Benchmark for NbCoB2 (Pnma)

Volume: calculated: PET-OMAD-S (machine-learned potential) 9.373 Å³/atom; PBE 9.6 Å³/atom; r2SCAN+rVV10 9.437 Å³/atom; PBEsol 9.37 Å³/atom; r²SCAN 9.51 Å³/atom | lab: 9.72 Å³/atom (diffraction)